Computed values

## monoclinic F4MnZn (C2/c)
DFT (PBEsol) results
electron effective mass: 0.46 electron masses

## tetragonal strontium peroxide (I4/mmm), at 6 GPa
MVS results
electron effective mass: 0.58 electron masses

## KNaCdSnS4 (I-4)
DFT (r2SCAN) results
electron effective mass: 0.31 electron masses

## monoclinic AlGa4InO12Sc2 (C2)
GLLB-SC results
remark: doubtful: the differences between the cells may be largely numerical noise or rounding
electron effective mass: 0.40 electron masses

## tetragonal O6Pb2SnTi (P4/mmm)
DFT (PBEsol) results
remark: doubtful
electron effective mass: 0.71 electron masses

## orthorhombic C2N2S (Pbca), +3% biaxial strain in the (100) plane
HSE06+D3(BJ) results
electron effective mass: 1.67 electron masses

## chalcopyrite zinc silicon phosphide (I-42d)
N12 results
electron effective mass: 0.36 electron masses
lab value: electron mass 0.4 m_e (single crystal)

## orthorhombic C2N2SeTe2 (Pnma), at 1 GPa
DFT (LDA) results
electron effective mass: 0.52 electron masses

## triclinic C24H10F24N10Ir2 (P-1)
r²SCAN+rVV10 results
remark: doubtful
electron effective mass: 4.67 electron masses

## monoclinic HfO5W (C2/m)
AM05 results
remark: doubtful
electron effective mass: 1.26 electron masses

## tetragonal bismuth oxyselenide (I4/mmm)
LAK results
electron effective mass: 0.20 electron masses
lab value: electron mass 0.37 m_e (along c)

## cubic ILi6O5P (F-43m), +2% biaxial strain in the (001) plane
MS0 results
electron effective mass: 0.53 electron masses

## SnSi5C6 (R3), -3% uniaxial strain along [0001]
DFT (PBEsol) results
electron effective mass: 0.33 electron masses

## tetragonal Br5Cs2HfI (I4mm), +2% biaxial strain in the (110) plane
HLE17 results
remark: doubtful
electron effective mass: 2.88 electron masses

## rhombohedral Al2As5In6P3 (R3m)
DFT (r2SCAN) results
electron effective mass: 0.06 electron masses

## monoclinic Ca2GeS4 (P2_1/m)
GLLB-SC results
electron effective mass: 1.10 electron masses

## monoclinic benzene (C6H6) (P21/c), +3% biaxial strain in the (001) plane
optB88-vdW results
electron effective mass: 1.52 electron masses

## monoclinic C22H8NiO6S12 (P2_1/c), at 3 GPa
rSCAN results
electron effective mass: 1.90 electron masses

## monoclinic Ca4MgSe6Sr (C2/m)
PBEsol+D3 results
remark: doubtful
electron effective mass: 0.38 electron masses

## triclinic Cl7IMo2O2 (P1), at 2 GPa
hybrid DFT (HSE06) results
electron effective mass: 1.36 electron masses

## trigonal ordered Ga0.5Al0.5As (P3m1), on the lattice of GaAlP2
DFT (PBEsol) results
remark: doubtful
electron effective mass: 0.27 electron masses

## orthorhombic Mo2ReTe8V (Imm2), -1% biaxial strain in the (010) plane
r²SCAN+rVV10 results
electron effective mass: 0.84 electron masses

## tetragonal Cd2Mg3Se6Zn (P-4m2)
HSEsol results
electron effective mass: 0.16 electron masses

## YBrClI (P-1), -0.5% uniaxial strain along [010]
DFT (LDA) results
remark: doubtful
electron effective mass: 1.28 electron masses

## RuAuF6 (R-3m)
hybrid DFT (HSE06) results
remark: doubtful
electron effective mass: 3.05 electron masses

## orthorhombic carbon disulfide (Cmce)
r²SCAN+D3(BJ) results
remark: doubtful
electron effective mass: 1.54 electron masses

## C6H9N3S2 (P21), -1.2% biaxial strain in the (001) plane
HSE12 results
electron effective mass: 2.32 electron masses

## orthorhombic AlGa2N3 (Cmc2_1), -4.5% uniaxial strain along [001], other dimensions held
DFT (PBEsol) results
electron effective mass: 0.25 electron masses

## KB2BiO6 (R-3)
DFT (PBEsol) results
electron effective mass: 1.03 electron masses

## KO2I (C2/c)
DFT (PBEsol) results
electron effective mass: 0.96 electron masses

## tetragonal BiK2Mg2Sb (P4mm)
DFT (r2SCAN) results
electron effective mass: 0.13 electron masses

## monoclinic BIn2N6Sc3 (Pm)
DFT (PBEsol) results
remark: doubtful
electron effective mass: 0.65 electron masses